Calculated properties

YTiSi (space group P4/nmm) was studied in r²SCAN, where its ρ equals 4.429 g/cm³, its mean nearest-neighbour distance equals 2.789 Å, its lattice constant a equals 4.044 Å, its c-axis lattice parameter equals 7.558 Å and its avg. NN distance at the Ti site (4 neighbors) equals 2.696 Å. Experiment gives YTiSi (P4/nmm) a = 4.029 Å (powder X-ray diffraction).

In6BiPt3 (space group Cm) was studied in r²SCAN, where its ρ equals 10.20 g/cm³, its mean nearest-neighbour distance equals 2.719 Å, its average distance between Bi and its 7 nearest neighbours equals 3.219 Å and its average distance between Pt and its 7 nearest neighbours equals 2.790 Å.

rock-salt TaC (+1.6% biaxial strain parallel to (110)) was studied in r²SCAN, where its ρ equals 14.12 g/cm³, its mean nearest-neighbour distance equals 2.238 Å, its minimum first-shell distance around C equals 2.238 Å, its maximum distance from C to its first-shell neighbors equals 2.267 Å and its out-of-plane strain normal to (110) equals -1.023 %. Experimentally, unstrained TaC (cubic, Fm-3m) has a density of 14.5 g/cm³ (293 K).

SrCaPtZn (space group F-43m) was studied in r²SCAN, where its ρ equals 6.663 g/cm³, its mean nearest-neighbour distance equals 3.155 Å, its lattice constant a equals 7.287 Å and its avg. NN distance at the Zn site (8 neighbors) equals 3.155 Å.

NaO (space group P-62m) was studied in r²SCAN, where its ρ equals 2.668 g/cm³, its mean nearest-neighbour distance equals 1.933 Å, its lattice constant a equals 6.156 Å, its c-axis lattice parameter equals 4.435 Å and its avg. NN distance at the Na site (6 neighbors) equals 2.366 Å. In experiments on NaO (P-62m), the density is 2.6 g/cm³ (hexagonal) and a = 6.22, c = 4.47 Å (hexagonal).

Y2Ni2GeSi (space group P-6m2) was studied in PBEsol, where its ρ equals 6.258 g/cm³, its mean nearest-neighbour distance equals 2.562 Å, its lattice constant a equals 4.088 Å, its c-axis lattice parameter equals 7.261 Å and its avg. NN distance at the Y site (12 neighbors) equals 2.977 Å.

Within r²SCAN, BaWP3 (space group C2/m) is found to have a ρ of 5.353 g/cm³, a mean nearest-neighbour distance of 2.490 Å, a lattice constant a of 16.65 Å, a b of 4.325 Å, a c-axis lattice parameter of 7.177 Å and a ∠(a, c) of the conventional cell of 96.14 °.

Cd2HgZnTe4 (space group P3m1) was studied in r²SCAN, where its ρ equals 6.186 g/cm³, its mean nearest-neighbour distance equals 2.768 Å, its lattice constant a equals 4.552 Å, its c-axis lattice parameter equals 14.98 Å and its avg. NN distance at the Te site (4 neighbors) equals 2.796 Å.

AuSbO4 (space group I-4) was studied in HSE06 (remark: doubtful: two programs disagree under PBEsol), where its ρ equals 6.772 g/cm³ and its lattice constant a equals 6.247 Å.

Within r²SCAN, In2GaB6 (space group R-3m) is found to have a ρ of 6.119 g/cm³, a mean nearest-neighbour distance of 2.076 Å, a lattice constant a of 5.401 Å, a c-axis lattice parameter of 11.74 Å and an avg. NN distance at the In site (12 neighbors) of 2.660 Å.

KAsF6 (space group R-3) was studied in PBEsol, where its ρ equals 2.764 g/cm³, its mean nearest-neighbour distance equals 1.886 Å, its lattice constant a equals 5.567 Å, its c-axis lattice parameter equals 15.31 Å and its avg. NN distance at the K site (6 neighbors) equals 2.682 Å.

Within r²SCAN, V4Rh (space group I4/m) is found to have a ρ of 7.732 g/cm³, a mean nearest-neighbour distance of 2.561 Å, a lattice constant a of 6.642 Å, a c-axis lattice parameter of 2.986 Å and an avg. NN distance at the V site (8 neighbors) of 2.569 Å.